First-principles data

Task: estimate the DFT-HSE06 result for LiLa2MoO6 [No. 14].
Answer: calculated widest gap near the Fermi level 2.218 eV, calculated gap between filled and empty levels 1.637 eV and largest spin moment on one atom 0.563 μB

Task: estimate the B1WC result for vanadium at the Hf position in tetragonal hafnium(IV) oxide (6.25% V-doped).
Answer: calculated widest gap near the Fermi level 2.406 eV, calculated gap between filled and empty levels 2.406 eV, net spin moment of the cell 1 μB and largest spin moment on one atom 0.940 μB
Experimentally, HfO2 (phase not stated) has a band gap of 6.0 eV (gate dielectric).

Task: estimate the vdW-DF3-opt1 result for a neutral O monovacancy (V_O) (site 1 of 3) in SrHfP2O8 [No. 12] (cell size N_atoms = 36).
Answer: calculated widest gap near the Fermi level 3.690 eV and calculated gap between filled and empty levels 3.690 eV

Task: estimate the DD-RSH-CAM result for a neutral I monovacancy (V_I) (site 2 of 2) in LaBrI2 [No. 11] (cell size N_atoms = 32).
Answer: calculated widest gap near the Fermi level 2.759 eV, calculated gap between filled and empty levels 1.196 eV, net spin moment of the cell 1 μB and largest spin moment on one atom 0.180 μB

Q: What does r2SCAN+rVV10 give for Ti at the Ga position (Ti_Ga) (site 3 of 6) in Ga6AlP3As4 [No. 8] (1-in-18 replacement) (remark: doubtful: the run may have ended in a false, metastable or unconverged electronic or spin state)?
A: The calculated widest gap near the Fermi level is 0.559 eV and the calculated gap between filled and empty levels is 0.000 eV.

Q: What does DFT-PBEsol give for rhombohedral Ba2BiTaO6?
A: The calculated widest gap near the Fermi level is 2.448 eV and the calculated gap between filled and empty levels is 2.448 eV.
Measurements on Ba2BiTaO6 (R-3) find a band gap of 3.2 eV (film, 40 nm, optical absorption).

Task: estimate the r2SCAN+rVV10 result for Co at the Sn position (Co_Sn) in 1T-stannic selenide [No. 164] (1-in-9 replacement) (remark: doubtful: the moment doesn't fit the electron count, so bands are partly filled on this k-mesh).
Answer: calculated widest gap near the Fermi level 0.592 eV and calculated gap between filled and empty levels 0.000 eV
In the lab, undoped SnSe2 (P-3m1) shows a band gap of 1.0 eV.

Task: estimate the DFT-r2SCAN result for Ga4BAs5 [No. 82].
Answer: calculated widest gap near the Fermi level 1.419 eV and calculated gap between filled and empty levels 1.419 eV

Q: What does DFT-r2SCAN give for manganese(IV) chloride (MnCl4) [No. 15]?
A: The calculated widest gap near the Fermi level is 1.048 eV and the calculated gap between filled and empty levels is 1.048 eV.

Q: What does SOGGA11 give for a neutral K self-interstitial (K_i) in KCdSbCl6 [No. 149] (cell size N_atoms = 27)?
A: The calculated widest gap near the Fermi level is 2.931 eV and the calculated gap between filled and empty levels is 0.418 eV.

Q: What does DFT-HSE06 give for Sb at the Te position (Sb_Te) in AgCd2AlTe4 [No. 121] (1-in-16 replacement)?
A: The calculated widest gap near the Fermi level is 1.448 eV and the calculated gap between filled and empty levels is 0.000 eV.

Q: What does DFT-HSE06 give for SnSi2 [P2/m]?
A: The calculated widest gap near the Fermi level is 0.504 eV and the calculated gap between filled and empty levels is 0.504 eV.

Q: What does optB88-vdW give for Ba at the Sr position (Ba_Sr) in SrIn2SnO6 [No. 146] (1-in-4 replacement)?
A: The calculated widest gap near the Fermi level is 1.250 eV and the calculated gap between filled and empty levels is 1.250 eV.

Q: What does r2SCAN+rVV10 give for Pb at the Cu position (Pb_Cu) in wurtz-stannite Cu2CdSiS4 (1-in-8 replacement)?
A: The calculated widest gap near the Fermi level is 1.424 eV and the calculated gap between filled and empty levels is 0.000 eV.
In experiments on undoped Cu2CdSiS4 (wurtz-stannite, Pmn21), the band gap is 2.45 eV (300 K, indirect).

Task: estimate the DFT-HSE06 result for Ni2FeTaO6 [No. 146].
Answer: calculated widest gap near the Fermi level 3.528 eV, calculated gap between filled and empty levels 3.528 eV and largest spin moment on one atom 4.116 μB

Q: What does DFT-HSE06 give for Li2SrAsH [No. 63]?
A: The calculated widest gap near the Fermi level is 1.851 eV and the calculated gap between filled and empty levels is 1.851 eV.

Q: What does DFT-HSE06 give for Pd at the Ag position (Pd_Ag) in CaAg2O4 [No. 88] (1-in-8 replacement)?
A: The calculated widest gap near the Fermi level is 1.750 eV, the calculated gap between filled and empty levels is 1.750 eV, the net spin moment of the cell is 1 μB and the largest spin moment on one atom is 0.495 μB.

Q: What does DFT (LDA) give for cubic lithium iodide?
A: The calculated widest gap near the Fermi level is 4.030 eV and the calculated gap between filled and empty levels is 4.030 eV.
Experimentally, it has a band gap of 5.9 eV.

Q: What does GW (G0W0 from r2SCAN) give for MgCd5HgTe7 [P1]?
A: The calculated widest gap near the Fermi level is 1.487 eV and the calculated gap between filled and empty levels is 1.487 eV.

Q: What does MS0 give for a neutral O monovacancy (V_O) (site 2 of 4) in La2TaNbO8 [No. 5] (cell size N_atoms = 24)?
A: The calculated widest gap near the Fermi level is 2.661 eV and the calculated gap between filled and empty levels is 1.340 eV.

Q: What does DFT-r2SCAN give for a neutral Sc vacancy (site 1 of 2) in Sc2CdSnO6 [R3] (40-atom cell)?
A: The calculated widest gap near the Fermi level is 2.217 eV and the calculated gap between filled and empty levels is 0.564 eV.

Task: estimate the DFT-HSE06 result for a neutral Cl monovacancy (V_Cl) in rubidium magnesium trichloride (RbMgCl3) [No. 221] (cell size N_atoms = 40).
Answer: calculated widest gap near the Fermi level 4.237 eV, calculated gap between filled and empty levels 0.830 eV, net spin moment of the cell 1 μB and largest spin moment on one atom 0.063 μB

Q: What does DFT-r2SCAN give for Zr at the Sc position (Zr_Sc) (site 3 of 3) in Sc3InAl3N7 [No. 8] (1-in-9 replacement)?
A: The calculated widest gap near the Fermi level is 1.770 eV and the calculated gap between filled and empty levels is 0.000 eV.

Q: What does rMS-RPBEl give for C at the N position (C_N) (next to 2 Ga and 2 In) in InGa3N4 [No. 25] (1-in-16 replacement)?
A: The calculated widest gap near the Fermi level is 0.402 eV and the calculated gap between filled and empty levels is 0.402 eV.
When In0.25Ga0.75N (alloy, wurtzite, P63mc) is measured, the band gap is 2.71 eV (film, spectroscopic ellipsometry).

Q: What does DFT-HSE06 give for disodium sulfite (Na2SO3) [No. 147]?
A: The calculated widest gap near the Fermi level is 6.457 eV and the calculated gap between filled and empty levels is 6.457 eV.

Q: What does DFT-r2SCAN give for Mg at the Li position (Mg_Li) in dilithium peroxide (LiO) [No. 12] (6.25% Mg-doped)?
A: The calculated widest gap near the Fermi level is 1.574 eV and the calculated gap between filled and empty levels is 1.574 eV.
Measurements on undoped LiO (P63/mmc) find an optical gap of 3.0 eV (powder, 295 K, UV/Vis diffuse reflectance).

Task: estimate the PBE0@PBE result for lithium nitrate (LiNO3) [No. 15].
Answer: calculated widest gap near the Fermi level 6.019 eV and calculated gap between filled and empty levels 6.019 eV

Q: What does r2SCAN+rVV10 give for Ge at the Mo position (Ge_Mo) (site 2 of 2) in beta′-molybdic anhydride (1-in-8 replacement)?
A: The calculated widest gap near the Fermi level is 1.358 eV and the calculated gap between filled and empty levels is 1.358 eV.
In experiments on undoped MoO3 (orthorhombic layer structure, Pbnm, Pnma), the band gap is 3.05 eV (298 K).

Q: What does DFT-HSE06 give for a neutral Co-on-Se antisite defect (Co_Se) in Co3C2Se2O10 [No. 12] (cell size N_atoms = 34) (remark: doubtful: the cells may be in different spin or electronic states, so their differences needn't come from the stated change)?
A: The calculated widest gap near the Fermi level is 0.858 eV and the calculated gap between filled and empty levels is 0.858 eV.

Q: What does DFT (LDA) give for Si at the P position (Si_P) (site 4 of 4) in B3P2Sb [No. 156] (1-in-16 replacement)?
A: The calculated widest gap near the Fermi level is 0.320 eV and the calculated gap between filled and empty levels is 0.000 eV.

Task: estimate the r2SCAN0 result for a neutral O vacancy (next to 5 Cd and 1 Zn) in Cd3ZnO4 [Cmmm] (32-atom cell).
Answer: calculated widest gap near the Fermi level 1.435 eV and calculated gap between filled and empty levels 1.435 eV
As measured, undoped Cd3ZnO4 (alloy, Fm-3m) has an optical gap of 2.8 eV.

Q: What does DFT-HSE06 give for Ge11Si [No. 5]?
A: The calculated widest gap near the Fermi level is 0.782 eV and the calculated gap between filled and empty levels is 0.782 eV.